DFT results

| Formula | Space group | System | observed | Functional | Computed band gap [eV] |
|---|---|---|---|---|---|
| TiTaMoAl | P4mm | (110) surface, 11.5 Å film | - | rev-vdW-DF2 | 0.00 |
| BaWO3 | #221 | - | - | DFT-r2SCAN | 0.00 |
| TiVPd4 | #12 | - | - | HISS | 0.00 |
| CoNi3Cu2 | #156 | - | - | r2SCAN+rVV10 | 0.00 |
| ordered CdS0.5Te0.5 | #26 | (010)-oriented surface, 22.5 Å film | - | MS1 | 0.93 |
| MgZn2O3 | P-3m1 | - | MgZn2O3 (alloy, P63mc): band gap 3.99 eV (film, optical transmission) | optB88-vdW | 2.12 |
| Sc2CoAl4Ge2 | #139 | (100)-oriented surface, 4.0 Å film | - | DFT-HSE06 | 0.00 |
| CaScTaIr2 | I-4m2 | (100) surface, 6.5 Å film | - | DFT-HSE06 | 0.00 |
| Cu2ZnGeSe4 | #42 | - | Cu2ZnGeSe4 (I-4): band gap 1.38 eV (powder, diffuse reflectance) | DFT-HSE06 | 0.86 |
| InGa4P5 | I-4m2 | - | - | DFT-PBEsol | 1.31 |
| Hf2PdSi2 | #12 | (100)-oriented surface, 13.4 Å film | - | r2SCAN-L | 0.00 |
| Rb2AgCl7 | C2/m | (100) surface, 10.0 Å film | - | HISS | 2.29 |
| Co2Pd2Ni | #160 | (11-20)-oriented surface, 3.9 Å film | - | HSE12s | 0.00 |
| TiCl2 | #42 | 2D form, 1 layer | - | HSE06+D3 | 1.47 |
| Y5InTe4 | #87 | (001)-oriented surface, 9.1 Å film | - | DFT-HSE06 | 0.00 |
| Zr4CN2O | #65 | - | - | DFT (LDA) | 0.00 |